Calculated properties

Cu2As [P4/nmm], (100) surface, 9.4 Å film by PBEsol → density of states within about 0.2 eV of the Fermi energy 0.306 states/eV per atom
B1 tantalum carbide by vdW-DF-C09 (remark: doubtful: it includes the strain energy of another functional's geometry) → formation enthalpy -0.75 eV/atom [observed: formation enthalpy = -143.1 kJ/mol (cubic, 298 K)]
HfTiO4 (hafnium titanate) [P21/m], (010) surface, 3.8 Å slab by HSE06 → calculated minimum vertical band gap 5.830 eV
Zn2SeTe [R3m], neutral zinc vacancy (next to 1 Se and 3 Te), supercell of 28 atoms by PBE (remark: doubtful: the moment doesn't fit the electron count, so bands are partly filled on this k-mesh) → total magnetic moment per cell 0.743 Bohr magnetons, maximum local spin moment 0.169 Bohr magnetons
6R-lead iodide, 2D slab, 1-layer by HSE06@PBE → calculated minimum vertical band gap 3.590 eV [observed: PbI2 (P63mc): optical gap = 2.58 eV (nanostructure, 3 layers, 3 nm, 4 K, exciton photoluminescence peak wavelength)]
EuCoPdAl9 [P-6m2], neutral Co-on-Al antisite (10-fold site), 24-atom cell by PBEsol (remark: doubtful) → density of states within about 0.4 eV of the Fermi energy 0.546 states/eV per atom, spin polarisation near the Fermi level 50.38 %
PtPdSi2 [Pmc21] by LDA → density of states within about 0.2 eV of the Fermi energy 0.247 states/eV per atom
Sb6SSe2Te6 [Cm] by PBE+D3(BJ) (remark: doubtful: the gap is so narrow that the bands may be inverted) → hole effective mass (harmonic mean over directions) 0.172 m₀
PtNi2Si3 (platinum nickel silicide) [P-4m2] by LDA → density of states within about 0.4 eV of the Fermi energy 0.432 states/eV per atom
MnS2 [Pa-3], neutral Mn vacancy, 24-atom cell, Mn-rich by PBEsol → defect formation enthalpy ΔH_f 2.32 eV
intermetallic IrAl3 [P63/mmc], (11-20) surface, 8.6 Å slab by PET-OMAD-S (machine-learned potential) → surface energy σ 1.36 J/m^2
Be2Zn3CdTe6 (beryllium zinc cadmium telluride) [P1] by PBE → m_e* 0.13 m₀